Calculated properties

crystal	symmetry	case	method	remark	result	measured
B1 VC	-	-	PET-OMat-S (machine-learned potential)	-	VRH shear modulus G 215.1 GPa; Young's modulus (Voigt–Reuss–Hill average) 511.7 GPa; c11 595.5 GPa; c12 113.9 GPa; c44 199.6 GPa; νH 0.189	shear modulus = 157 GPa (298 K), Young's modulus = 421.69 GPa (293 K), Poisson's ratio = 0.22 (cubic)
TiZrO4	R-3m	at 10 GPa	DFT-r2SCAN	-	calculated minimum direct band gap 2.269 eV	TiZrO4 (alloy, Pbcn) at ambient pressure: band gap = 3.65 eV (diffuse reflectance at room temperature)
tetragonal WMoO6	P4mm, tetragonal	-	MACE-MPA-0 (machine-learned potential)	-	atomic volume 14.6 Å³/atom	-
rhombohedral CdHgTe2	R3m, rhombohedral	uniaxial [1-100] strain of -0.5%	DFT (LDA)	-	E_strain 0.100 meV per atom; uniaxial normal stress (compression negative) -0.196 GPa	-
monoclinic SrSn3O4	Cm, monoclinic	-	HSE03	-	calculated Eg 1.13 eV	-
tetragonal MgAg2SiS4	I-4, tetragonal	-	HSE06@PBE	-	calculated minimum direct band gap 3.136 eV	-
trigonal WMoSe3Te	P3m1, trigonal	-1% (0001) biaxial strain	PBE+D3(BJ)	-	atomic volume 20.4 Å³/atom	-
Nb3Mo	Fm-3m	-	DFT-PBE	-	lowest q = 0 optical phonon frequency ν_opt (minus sign if imaginary) 185.1 1/cm	-
NbMo2CN2	P-6m2	-	WC	-	D(E) averaged from about 0.2 eV below to about 0.2 eV above EF 0.291 states/eV per atom	-
rhombohedral Mg2TiGeO6	R3, rhombohedral	-	mBJ	-	electron effective mass m* 2.44 m0	-
MoSeTe	P-6m2	-2.25% biaxial strain in the (0001) plane, other dimensions held	PBE+D3(BJ)	-	lowest q = 0 optical phonon frequency ν_opt (minus sign if imaginary) 34.68 1/cm	-
monoclinic Ga4PAsSb2	Pm, monoclinic	-	DFT-PBE	-	compression modulus 54 GPa	-
rhombohedral SnSiO4	R-3m, rhombohedral	2 GPa	HSE06@PBE	-	calculated Eg 4.90 eV	-
orthorhombic SnSi3O8	Fmm2, orthorhombic	2 GPa	rigid-ion Morse (force field)	-	atomic volume 20.0 Å³/atom	-
Mg5Se2Te3	C2/m	+2.25% shear strain between [100] and [010]	DFT-PBE	-	lowest q = 0 optical phonon frequency ν_opt (minus sign if imaginary) 39.70 1/cm	-
TaMo3S7Te	Cm	-1% biaxial strain in the (100) plane	r2SCAN+D3(BJ)	doubtful	D(E) averaged from about 0.4 eV below to about 0.4 eV above EF 0.245 states/eV per atom	-
monoclinic ScIn4Al3N8	Pm, monoclinic	-	PET-OMAD-S+D3(BJ) (machine-learned potential)	-	formation enthalpy -0.76 eV/atom	-
Na2Mg2CS	P4mm	-	HSE06@PBE	-	calculated Eg 1.37 eV	-
quartz-type GeO2	-	uniaxial [1-100] strain of -1.5%	WC	doubtful	mh* (harmonic average over directions) 6.401 m0	-
Ti5Te4	I4/m	-	LAK	-	D(E) averaged from about 0.2 eV below to about 0.2 eV above EF 0.700 states/eV per atom	-
orthorhombic TiNbGe2	Cmmm, orthorhombic	5 GPa	DFT-PBE	-	atomic volume 16.1 Å³/atom	-
cubic perovskite PbTiO3	-	-	MACE-MPA-0+D3(BJ) (machine-learned potential)	without LO-TO splitting	highest phonon wavenumber at q = 0 (without LO–TO splitting) 476 1/cm	PbTiO3 (tetragonal, P4mm): highest zone-centre phonon = 794 cm⁻¹ (single crystal, A1(LO3) mode, Raman)
monoclinic Mo4SSeTe6	Pm, monoclinic	uniaxial [010] strain of +1.5%	DFT-r2SCAN	-	calculated Eg 0.70 eV	-
rhombohedral AgAlPt3O8	R3m, rhombohedral	-2% (0001) biaxial strain	DFT-PBEsol	-	calculated minimum direct band gap 0.995 eV	-